{"compound": "WC", "space_group": "F-43m", "method": "PBEsol", "density of states at the Fermi level [states/eV per atom]": 0.493, "⟨vF⟩ [10⁵ m/s]": 4.667, "total energy with respect to the WC structure type [meV/atom]": 771.1}
{"compound": "NiRuSi4", "space_group": "P4/mmm, No. 123", "method": "r2SCAN", "formation energy from the elements [eV/atom]": -0.35}
{"compound": "ordered Si0.5Ge0.5", "space_group": "Ama2, No. 40", "system": "-1% uniaxial strain along [010]", "observed": "Si0.5Ge0.5 (diamond-type random alloy, Fd-3m): highest zone-centre phonon = 490 cm⁻¹ (film, 300 K, Raman scattering)", "method": "PBEsol", "remark": "without LO-TO splitting", "maximum zone-center phonon frequency (no LO-TO splitting) [cm⁻¹]": 471}
{"compound": "Ta4GeC3", "space_group": "P-43m, No. 215", "method": "PBEsol", "formation energy from the elements [eV/atom]": 0.17}
{"compound": "ZnMgSiO4", "space_group": "Imma, No. 74", "method": "MACE-MPA-0 (machine-learned potential)", "B0 [GPa]": 161}
{"compound": "CrMnC2", "space_group": "Amm2, No. 38", "method": "PBE", "density of states within about 0.2 eV of the Fermi energy [states/eV per atom]": 0.473, "⟨vF⟩ [10⁵ m/s]": 3.609}
{"compound": "Fe3Ru8Pr2Tb", "space_group": "Immm, No. 71", "method": "PBE", "formation energy from the elements [eV/atom]": 0.04}
{"compound": "Hf2Cd", "space_group": "I4/mmm", "observed": "a = 3.27, c = 11.88 Å (MoSi2 type)", "method": "PBEsol", "density ρ [g/cm3]": 12.42, "average nearest-neighbor distance ⟨dNN⟩ [angstrom]": 3.036, "length of lattice vector a [angstrom]": 3.047, "lattice parameter c [angstrom]": 13.52, "mean distance between the cadmium site and the 12 closest atoms [angstrom]": 3.123}
{"compound": "hcp Ag", "observed": "Ag (856-layer polytype, Fm-3m): Debye temperature = 215 K (calorimetric, from temperature where cv = 2.856R); Ag (Fm-3m): Poisson's ratio = 0.367 (isotropic), longitudinal speed of sound = 3640 m/s, or 3.64 km/s, transverse speed of sound = 1.61 km/s (isotropic)", "method": "EAM (force field)", "elastic modulus C44 [GPa]": 22.20, "Hill-averaged Poisson ratio": 0.369, "longitudinal sound speed in the polycrystalline material [km s⁻¹]": 3.734, "aggregate shear-wave velocity VS [km s⁻¹]": 1.701, "Debye temperature from elastic constants [K]": 221.1}
{"compound": "Al6InP2Sb5", "space_group": "R3m, No. 160", "method": "MACE-MPA-0 (machine-learned potential)", "remark": "without LO-TO splitting", "maximum zone-center phonon frequency (no LO-TO splitting) [cm⁻¹]": 399}
{"compound": "α-MoSi2", "space_group": "I4/mmm", "observed": "highest zone-centre phonon = 440 cm⁻¹ (Raman scattering)", "method": "PBE", "remark": "without LO-TO splitting", "maximum zone-center phonon frequency (no LO-TO splitting) [cm⁻¹]": 422}
{"compound": "ordered W0.25Mo0.75S0.25Se1.75", "system": "atomically thin sheet, -1% biaxial strain in its plane", "method": "WC", "electron band mass [m_e]": 0.52}
{"compound": "Al7Cu2Ru5", "space_group": "P4/mmm, No. 123", "system": "+2.4% biaxial strain in the (001) plane, other dimensions held", "method": "PBEsol", "remark": "doubtful: the average over energy may be far from the value at the Fermi level itself, and can even change the other way", "density of states within about 0.4 eV of the Fermi energy [states/eV per atom]": 0.498}
{"compound": "AlNbTiC", "space_group": "P-3m1, No. 164", "system": "-4.5% uniaxial strain along [0001]", "method": "PET-OMat-S (machine-learned potential)", "average volume per atom [A^3/atom]": 14.1}
{"compound": "ordered Hf0.5Zr0.5N", "space_group": "P-6m2, No. 187", "method": "PET-OMat-S (machine-learned potential)", "average volume per atom [A^3/atom]": 12.2}
{"compound": "WZrHfC", "space_group": "P-6m2, No. 187", "system": "-2% uniaxial strain along [0001]", "method": "PET-OMat-S (machine-learned potential)", "average volume per atom [A^3/atom]": 16.3}